Computed values

Calculations on coloradoite (mercury telluride) with HSEsol yield a volume of 34.1 Å³/atom. In the lab, it shows a volume of 33.70 Å³/atom (diffraction).
With rev-vdW-DF2, we obtain for PdSe2 [Pbca] (+1% uniaxial strain along [100]) a volume of 20.6 Å³/atom. In experiments on unstrained PdSe2 (Pbca), the volume is 21.20 Å³/atom (diffraction).
With CAM-B3LYP+SOC, we obtain for Ag2HgSnSTe3 [Cm, monoclinic] (at 6 GPa) a volume of 28.5 Å³/atom.
With HSE, we obtain for In4NSbAs2 [Pm, monoclinic] a volume of 26.0 Å³/atom.
With GGA-PBEsol, we obtain for Y2Zn4AlGa3 [C222, orthorhombic] a volume of 17.6 Å³/atom.
With HSE06+D3(BJ), we obtain for 3R-NbSe2 [R3m] (+1% biaxial strain in the (0001) plane) a volume of 20.5 Å³/atom. Measurements on unstrained NbSe2 (R3m) find a volume of 21.62 Å³/atom (diffraction).
Calculations on Ca2CuSi [Amm2, orthorhombic] with PET-OMAD-S (machine-learned potential) yield a volume of 23.5 Å³/atom.
Calculations on Cs3AuI2 [I4/mmm, tetragonal] with rev-vdW-DF2 yield a volume of 55.5 Å³/atom.
Calculations on Bi2O2ClI [P4mm] with GGA-PBEsol yield a volume of 21.5 Å³/atom.
With MACE-MPA-0 (machine-learned potential), we obtain for SiN2 [Pa-3] (+1.2% biaxial strain in the (001) plane) a volume of 7.5 Å³/atom.
With SevenNet-l3i5+D3(BJ) (machine-learned potential), we obtain for Ga2TeSe [R3m] (+3% biaxial strain in the (0001) plane) a volume of 28.6 Å³/atom.
Calculations on cupric oxide (CuO) [P42/mmc, tetragonal] with BLYP yield a volume of 11.7 Å³/atom. Measurements on CuO (C2/c) find a volume of 10.13 Å³/atom (diffraction).